| compound | space group | method | theoretical E<sub>g</sub> [eV] | lab value |
|---|---|---|---|---|
| KLaS<sub>2</sub> (potassium lanthanum sulfide) | R-3m | HSE06 hybrid DFT | 3.48 | KLaS2 (R-3m): band gap = 3.82 eV (doped, band edge in photoluminescence excitation) |
| In<sub>2</sub>MgGeO<sub>6</sub> | R3 | HSE06 hybrid DFT | 3.76 | - |
| Eu<sub>2</sub>RbBr<sub>5</sub> | I4/mcm | HSE06 hybrid DFT | 3.27 | - |
| AgBr<sub>2</sub>Cl<sub>6</sub> | C2/c | HSE06 hybrid DFT | 1.37 | - |
| Li<sub>3</sub>NaCs<sub>2</sub>As<sub>2</sub> | Pm | r²SCAN+rVV10 | 0.96 | - |
| PtBiSb | P213 | r2SCAN meta-GGA | 0.00 | - |
| Ra2ZnN2 | I4/mmm | HSE06 hybrid DFT | 1.06 | - |
| FrPN<sub>2</sub> | C2/c | r2SCAN meta-GGA | 3.40 | - |
| MgCa<sub>2</sub>AsP | Cmc2<sub>1</sub> | HSE06 hybrid DFT | 1.96 | - |
| Cs<sub>4</sub>Re<sub>6</sub>C<sub>4</sub>N<sub>4</sub>S<sub>9</sub> | P-1 | HSE06 hybrid DFT | 2.20 | - |
| α-ScO(OH) | Pnma | r2SCAN meta-GGA | 5.22 | - |
| W<sub>4</sub>Nb<sub>3</sub>La<sub>7</sub>O<sub>30</sub> | P-1 | HSE06 hybrid DFT | 4.85 | - |
| BaCu2GaGe | P4/nmm | r2SCAN meta-GGA | 0.00 | - |
| CaB2O(OH)6·2H2O | P-1 | GW (G0W0@r²SCAN) | 9.00 | - |
| K<sub>3</sub>RbS<sub>2</sub> | Pmc2<sub>1</sub> | HSE06 hybrid DFT | 3.41 | - |
| Ga<sub>2</sub>EuI<sub>6</sub> | R3 | HSE06 hybrid DFT | 3.00 | - |
| MnVP<sub>4</sub>O<sub>14</sub> | P1 | HSE06 hybrid DFT | 1.84 | - |
| OsCuF<sub>6</sub> | P-31c | r2SCAN meta-GGA | 0.07 | - |
| MoK<sub>2</sub>Cl<sub>2</sub>F<sub>4</sub> | C2/m | r²SCAN+U | 2.20 | - |
| Ac2MnO2Se2 | P-4m2 | r2SCAN meta-GGA | 2.42 | - |
| Sn<sub>2</sub>Ir<sub>2</sub>RhMgY<sub>3</sub> | Amm2 | HSE06 hybrid DFT | 0.00 | - |
| α-PtNa<sub>2</sub>O<sub>3</sub> | - | HSE06 hybrid DFT | 3.21 | - |
| Li<sub>2</sub>Fe<sub>3</sub>P<sub>4</sub>O<sub>14</sub> | P2<sub>1</sub>/c | HSE06 hybrid DFT | 4.00 | - |
| PdAgSbS<sub>3</sub> | P2<sub>1</sub>2<sub>1</sub>2<sub>1</sub> | HSE06 hybrid DFT | 1.61 | - |